Simulation summary

When MoSe2 (R-3m) is calculated with r²SCAN+rVV10 (remark: without LO-TO splitting), the highest Γ-point phonon frequency is 302 cm^-1. In experiments on MoSe2 (2H, P63/mmc), the highest zone-centre phonon is 353 cm⁻¹ (few layers, film, 2 layers, 300 K, confocal Raman).